DFT results

compound	symmetry	system	lab value	functional	remark	result
Ba1 Mn2 P2	I4/mmm, tetragonal	-	ordered moment 4.2 μB (ThCr2Si2-type tetragonal, powder, for Mn, neutron diffraction)	optB88-vdW	-	spin moment of Mn 2.87 μB
hcp Dy	P63/mmc	-	shear modulus 24.7 GPa (α, hexagonal), Young's modulus 63.2 GPa (hexagonal, 298 K), Poisson's ratio 0.243 (derived from other measured elastic data), C11 74.66 GPa (α, hcp, single crystal, 298 K, adiabatic), C12 26.16 GPa (α, hcp, single crystal, 298 K, adiabatic), C13 22.3 GPa (hcp, single crystal, 298 K)	PBEsol	-	isotropic shear modulus 26.1 GPa; isotropic Young's modulus 64.9 GPa; isotropic Poisson's ratio 0.244; elastic constant C11 74.4 GPa; elastic constant C12 21.1 GPa; elastic constant C13 25.6 GPa
matlockite-type BiOI	-	-	volume 24.16 Å³/atom (diffraction)	BLYP	it relaxed far from the starting structure	volume 42.7 Å³/atom
wulfenite (PbMoO4)	I41/a, tetragonal	-	formation enthalpy -1051.9 kJ/mol (wulfenite, 298.15 K)	r2SCAN	-	formation energy -1.98 eV/atom
full-Heusler Ru2VGe	-	-	-	revTPSS	-	lattice constant a 5.962 Å
Dy4 Ga1 S9 Sb1	Aea2, orthorhombic	-	volume 21.73 Å³/atom (293 K, diffraction)	HSE06+D3	-	volume 20.7 Å³/atom
Cl4 Cs2 Hg1	Pnma, orthorhombic	-	-	PBE0	-	calculated band gap 5.17 eV
rock-salt SmTe	-	4f electrons treated as valence	-	HSE06	-	isotropic shear modulus 22.9 GPa; isotropic Young's modulus 56.0 GPa; isotropic Poisson's ratio 0.222; elastic constant C11 84.7 GPa; elastic constant C12 8.0 GPa; elastic constant C13 8.0 GPa
RhSb3	Im-3	-	volume 24.59 Å³/atom (diffraction)	HSE06+D3	-	volume 23.7 Å³/atom
rutile MgF2	P42/mnm, tetragonal	-	shear modulus 54.7 GPa, Young's modulus 115 GPa, Poisson's ratio 0.28 (298 K), C11 140 GPa (single crystal, at 273 or 293 K), C12 87 GPa (tetragonal, single crystal, 298 K), C13 63.5 GPa (298 K, ultrasonic pulse superposition)	r2SCANh	-	isotropic shear modulus 55.8 GPa; isotropic Young's modulus 143 GPa; isotropic Poisson's ratio 0.278; elastic constant C11 146 GPa; elastic constant C12 97.8 GPa; elastic constant C13 66.6 GPa
F1 O5 Pb1 Se1 V1	Pbca, orthorhombic	-	-	PBE+D3	-	formation energy -1.72 eV/atom
CaC2-type SrC2	-	-	formation enthalpy -18 kcal/mol, or -0.26 eV/atom (298 K)	OFR2	-	formation energy -0.09 eV/atom
S4 Tl3 V1	I-43m, cubic	structure from r2SCAN with the rVV10 vdW correction	band gap 1.76 eV (cubic, photoconductivity)	HSE06 with spin-orbit coupling	-	calculated least direct gap 2.70 eV
B1 Li1 O2	P21/c, monoclinic	-	formation enthalpy -1032.2 kJ/mol (298.15 K)	r2SCANh	-	formation energy -2.57 eV/atom
9R-BaRuO3	R-3m, rhombohedral	-	highest zone-centre phonon 625 cm⁻¹ (9-layer polytype, single crystal, 300 K, Raman scattering)	PBEsol, harmonic, on the crystal relaxed again in that	without LO-TO splitting	highest zone-center phonon 672 cm-1
hexagonal TbInO3	P63cm, hexagonal	-	volume 14.14 Å³/atom (273 K, diffraction)	r2SCANh	-	volume 14.0 Å³/atom